First-principles data

We ran GGA-PBEsol on monoclinic Cu2CdSiSe2Te2 (C2, no. 5) (-3% strain along the [001] axis, no transverse cell relaxation) and found that its m_h* (harmonic average over directions) is 0.160 m₀, its E(ε) − E(0) is 6.137 meV per atom and its uniaxial stress σ (positive in tension) is -2.612 GPa. We ran HSE on orthorhombic La4RhAg3 (Pmm2, no. 25) (remark: without LO-TO splitting) and found that its highest optical phonon frequency at Γ is 139 cm⁻¹. When orthorhombic ReWMo2Se8 (Imm2, no. 44) is calculated with r2SCAN+D3(BJ), the mass density is 8.083 g/cm³, the mean nearest-neighbor separation is 2.516 Å, the unit cell dimension a is 3.286 Å, the length of lattice vector b is 26.06 Å, the c is 5.728 Å and the average distance from the Re site to its 6 nearest neighbors is 2.516 Å. When tetragonal SrPdAgAsSb (P4/nmm, no. 129) (constrained to the SrPdCuAsSb lattice) is calculated with r²SCAN, the mean nearest-neighbor separation is 2.741 Å and the average distance from the Ag site to its 5 nearest neighbors is 2.576 Å. When Ca2TaZrO6 (R3) is calculated with GGA-PBEsol, the mass density is 5.862 g/cm³, the mean nearest-neighbor separation is 2.085 Å, the unit cell dimension a is 5.606 Å, the c is 14.00 Å and the average distance from the Zr site to its 6 nearest neighbors is 2.102 Å. When tetragonal HfTa3Nb4 (I41/amd, no. 141) is calculated with PET-OMat-S (machine-learned potential), the transverse sound velocity v_t of the polycrystalline aggregate is 1.270 km/s and the Debye temperature from elastic wave velocities is 162.1 K. When orthorhombic HfSe3 (Cmcm, no. 63) (-1% biaxial strain parallel to (010)) is calculated with rev-vdW-DF2, the volume per atom is 23 A^3/atom. When tetragonal V3Pd2Pt (P4/mmm, no. 123) (+2.4% strain along the [110] axis, no transverse cell relaxation) is calculated with mBEEF, the density of states within about 0.2 eV of the Fermi energy is 0.772 states/eV per atom. We ran r²SCAN on rhombohedral BaCoS2O8 (R-3, no. 148) and found that its maximum site-projected spin moment is 2.738 Bohr magnetons. We ran r²SCAN on PtTi (P213) (on the lattice of PtAl) and found that its polycrystalline longitudinal sound velocity is 4.671 km/s, its transverse sound velocity v_t of the polycrystalline aggregate is 0.763 km/s and its Debye temperature from elastic wave velocities is 106.6 K. We ran DFT-LDA on trigonal MoPt2Se3Te3 (P3m1, no. 156) and found that its E_f is -0.2 eV atom⁻¹. When cubic FeIr2Ge (Fm-3m, no. 225) is calculated with rSCAN (remark: doubtful: it includes the strain energy of another functional's geometry), the E_f is 0.0 eV atom⁻¹. We ran HSE on trigonal Li2Ti7Nb6O30 (P3, no. 143) (-4.5% strain along the [1-100] axis, no transverse cell relaxation) and found that its calculated direct gap E_g,dir is 4.042 eV, its E(ε) − E(0) is 15.43 meV per atom and its uniaxial stress σ (positive in tension) is -9.516 GPa. We ran rev-vdW-DF2 on 3R-NbS2 (at a pressure of 1 GPa) and found that its density of states within about 0.2 eV of the Fermi energy is 0.924 states/eV per atom and its mean carrier speed at the Fermi energy is 2.342 10⁵ m/s. We ran vdW-DF2 on rhombohedral Se (R-3m, no. 166) (at a pressure of 4 GPa) and found that its volume per atom is 27 A^3/atom. Experimentally, Se (P21/c) at ambient pressure has a volume of 29.81 Å³/atom (299 K, diffraction). We ran TM on L12 VRh3 (+0.8% biaxial strain parallel to (111)) and found that its volume per atom is 14 A^3/atom. As measured, unstrained VRh3 (Pm-3m) has a volume of 13.66 Å³/atom (diffraction). We ran HSE on LiCa5Ag5Sn (Imm2) and found that its E_f is -0.3 eV atom⁻¹. When tetragonal NbCo4Mo5 (P4/mmm, no. 123) (constrained to the NbW4Mo5 lattice) is calculated with GGA-PBEsol, the net spin moment is 0.8 μ_B/atom. When trigonal AuCo2InSn4 (P-3m1, no. 164) is calculated with GGA-PBEsol (remark: without LO-TO splitting), the highest optical phonon frequency at Γ is 222 cm⁻¹. When monoclinic C28H22O2S4 (P21/c, no. 14) is calculated with rVV10, the volume per atom is 11 A^3/atom. In the lab, it shows a volume of 10.96 Å³/atom (173 K, diffraction). When Ta3TiO8 (I-42m) is calculated with WC (remark: doubtful: the run may have ended in a false, metastable or unconverged electronic or spin state), the density of states within about 0.4 eV of the Fermi energy is 0.689 states/eV per atom, the spin polarization near the Fermi level is 15.01 % and the maximum site-projected spin moment is 1.146 Bohr magnetons. We ran PET-OMat-S+D3(BJ) (machine-learned potential) on Sn2S3Se (Pm) and found that its ΔE relative to the P-1 configuration is 2.166 meV per atom. We ran HSE on tetragonal ZnAl2O4 (P-42m, no. 111) and found that its calculated direct gap E_g,dir is 5.041 eV. We ran HSEsol on a sheet of Zr2S3Se and found that its calculated direct gap E_g,dir is 1.635 eV.